formula  symmetry  system  experiment  theory  atomic volume [Å³/atom]
MoSi2-type Ti2Pd  -  (100) plane strained biaxially by -4.5%  unstrained Ti2Pd (I4/mmm): volume = 16.00 Å³/atom (diffraction)  r2SCAN+D3(BJ)  15.0
orthorhombic GeSiO4  Cmmm, orthorhombic  (001) plane strained biaxially by -1%  -  r²SCAN  8.4